First-principles data

| formula | symmetry | experiment | functional | result |
|---|---|---|---|---|
| cesium auride | Cmcm, No. 63 | CsAu (CsCl type, Pm-3m): optical gap = 2.6 eV (298 K) | HSEsol | calculated band gap 0.12 eV |
| CeNbO4 | I41/a | CeNbO4 (C2/c): volume = 13.52 Å³/atom (diffraction) | PBE | volume 14.0 Å³/atom |
| U3Si | Pm-3m | U3Si (I4/mcm): density = 15.3 g/cm³ (theoretical density) | PBE | density 15.95 g/cm³; energy above competing phases 23 meV/atom; cohesive energy 6.07 eV/atom; states at Fermi level 2.06 per eV per atom |
| KSrCl3 | R-3 | - | DD-r2SCANH with spin-orbit coupling | calculated band gap 9.01 eV |
| Rb2Co2O5 | R-3m, No. 166 | - | r2SCAN+U | largest atomic moment 2.75 μB; magnetisation 0.00 T; lead of parallel spins over the best other order -464.4 meV per magnetic atom |
| CaZrNi2Sb2 | I-42d, No. 122 | - | PBE | formation energy -0.73 eV/atom |
| SrCoFeO4 | Cc | - | r2SCAN+U | volume 14.6 Å³/atom |
| CoPd8 | I4/mmm | - | r²SCAN | volume 14.6 Å³/atom |